DFT results

Ag2GeS3 (Cc) by r2SCAN => V/N 22 Å^3/atom [experiment: Ag2GeS3 (Cmc21): volume 22.06 Å³/atom (diffraction)]
Ti4ZnInN2 (P-6m2), B_{N} center, 1/8 substitution by PBEsol => density of electronic states g(E) within roughly 0.4 eV on either side of the Fermi level 0.481 states/eV per atom
HfPtSe2Te2 (Cm) by r2SCAN+D3(BJ) => a-axis lattice constant 14.08 Å, b 3.829 Å, c-axis lattice parameter 6.447 Å, density 8.391 g/cm³, average nearest-neighbor distance 2.606 Å, conventional unit cell angle β 116.4 degrees
ordered Ge0.375Sn0.625 (I-42m) by WC => density of electronic states g(E) within roughly 0.4 eV on either side of the Fermi level 0.084 states/eV per atom